According to HSE06 hybrid DFT, Mn₅O₈ [C2/m] has a calculated minimum direct band gap of 2.66 eV, a ρ_calc of 4.94 g/cm3 and a decomposition energy (negative if stable) of 19 meV atom⁻¹. As measured, it has a density of 4.85 g/cm³ (monoclinic, 293 K). According to r2SCAN meta-GGA, Nb₅Si₂As(111) [I4/mcm] has a surface energy γ of 2.31 J m-2. At the r2SCAN meta-GGA level, a neutral Pr vacancy in PrThRh2 [Amm2] (Pr-rich) shows a formation energy of 3.01 eV. At the r2SCAN+U level, CsWF₇ [Pa3̄] shows a ρ_calc of 4.96 g/cm3 and a decomposition energy (negative if stable) of -97 meV atom⁻¹. According to HSE06 hybrid DFT, BaAu₂Se₂ [I4₁/amd] has a calculated minimum direct band gap of 2.32 eV. At the r2SCAN+rVV10 level, a neutral copper vacancy defect (Vac_Cu) in Cu₂HgGeTeSe₃ [Cm] shows a change in net magnetic moment per vacancy of 0.00 μ_B. At the HSE06 hybrid DFT level, La₄O₄Se₃ [Amm2] shows a calculated band gap of 2.23 eV. As measured, it has a band gap of 1.9 eV (powder, diffuse reflectance). According to r2SCAN+U, ZnFeTi(PO4)3 [R3c] has a shear modulus of 57 GPa and a tensile modulus of 152 GPa. At the r2SCAN+rVV10 level, MgIn(101) [P4/mmm] shows a work function φ of 3.85 eV. At the r2SCAN+rVV10 level, Pd7MoSe16 [R-3] shows a K_0 of 101 GPa. At the the study of adsorption in HSE06+D4 (starting from r2SCAN's structures) level, scheelite-type PrAsO₄(001) shows a HSE06+D4 adsorption energy of hydrogen of 0.888 eV. According to the study of adsorption in HSE06 (starting from r2SCAN's structures), the (101) surface of PbGaO(BO3) [Pnma] has a hydrogen adsorption energy calculated with the HSE06 hybrid functional of 0.19 eV. At the r2SCAN meta-GGA level, NaAuPb2 [Cmcm] shows an enthalpy of formation of -0.26 eV atom⁻¹. At the r2SCAN meta-GGA level, CaYAlO₄(101) [I4mm] shows a surface energy γ of 1.53 J m-2. According to r2SCAN meta-GGA, BaPt₃Cu₂(213̄1) [P6/mmm] has a work function φ of 3.96 eV. At the r2SCAN+rVV10 level, Nd₄AlSe₃ [I4/mmm] shows an enthalpy of formation of -1.72 eV atom⁻¹.